{"compound": "Ti4Cu2O", "space_group": "Fd-3m", "system": "Li substituting for Cu, 1 in 8", "method": "r2SCAN", "substitution energy E_sub [eV]": 1.21}
{"compound": "Cd3Se4Zn", "space_group": "P-43m, cubic", "system": "Zn-site vanadium, 1 of 4 replaced", "method": "SevenNet-0+D3(BJ) (machine-learned potential)", "substitution energy E_sub [eV]": 0.71}
{"compound": "Pb4SO7", "space_group": "R3", "method": "OFR2", "remark": "doubtful: it includes the strain energy of another functional's geometry", "E_form [eV per atom]": -0.74, "experimental value": "Pb4SO7 (phase not stated): formation enthalpy -388.8 kcal/mol, or -1.405 eV/atom (298 K)"}
{"compound": "NiAs-type MgTe", "space_group": "P63/mmc", "system": "Ta substituting for Mg, 1 in 36", "method": "DD-r2SCANH", "remark": "doubtful", "calculated largest spacing between adjacent energy levels near the Fermi level [eV]": 1.020, "experimental value": "undoped MgTe (F-43m): band gap 3.5 eV (quoted in the Experimental column of Table 1)"}